Calculated properties

According to r2SCAN, GaHfRh2 in I4/mmm, No. 139 has an atomic volume of 15.3 Å³/atom.
In the lab, Bi2Se2Te (R-3m) shows a volume of 29.43 Å³/atom (diffraction). According to GFN1-xTB (tight binding), Bi2Se2Te in Immm has an atomic volume of 29.8 Å³/atom.
Experiment gives VB2 (P6/mmm) a volume of 7.93 Å³/atom (295 K, diffraction). At the PET-OMAD-S (machine-learned potential) level, AlB2-type VB2 in P6/mmm shows an atomic volume of 7.7 Å³/atom.
According to r2SCAN, Br6Cs2Pb in Fm-3m, No. 225 has an atomic volume of 37.6 Å³/atom.
According to r2SCAN, AlAs3Ga3N in Cm, No. 8 has an atomic volume of 19.4 Å³/atom.
Experiment gives unstrained VSi2 (P6422) a volume of 12.82 Å³/atom (diffraction). At the r2SCAN level, vanadium disilicide in Fddd, No. 70 (-1.5% biaxial strain in the (100) plane) shows an atomic volume of 12.2 Å³/atom.
According to PET-OMAD-S (machine-learned potential), Ge3P4 in P-43m, No. 215 has an atomic volume of 19.7 Å³/atom.
According to SCAN+rVV10, ClOP in P4/nmm, No. 129 has an atomic volume of 14.5 Å³/atom.
At the r2SCAN level, AsGa4NP2 in Cm, No. 8 (+1.2% biaxial strain in the (001) plane) shows an atomic volume of 18.5 Å³/atom.
At the PBEsol level, Ga2In2PSb3 in P3m1, No. 156 (-0.8% uniaxial strain along [0001]) shows an atomic volume of 29.2 Å³/atom.
At the r2SCAN level, AlBGaP3 in Imm2, No. 44 shows an atomic volume of 17.3 Å³/atom.
At the SG4 level, PtAl3 in P-3m1 shows an atomic volume of 15.5 Å³/atom.